How well do first-principles methods describe YbAuIn (P-62m)?

Lattice constant c. Measurements give 4.029 Å (293 K, diffraction) and 4.027 Å (Fe2P type, X-ray powder diffraction). Calculations give 3.871 Å with r2SCAN.

Lattice constant a. Measurements give 7.713 Å (293 K, diffraction) and 7.712 Å. Calculations give 7.846 Å with r2SCAN.

Volume. Measurements give 23.02 Å³/atom (diffraction) and 23.06 Å³/atom (293 K, diffraction). Calculations give 22.42 Å³/atom with PET-OMat-S (machine-learned potential), 23.01 Å³/atom with r2SCAN, 22.3 Å³/atom with PBEsol and 23.8 Å³/atom with PBE.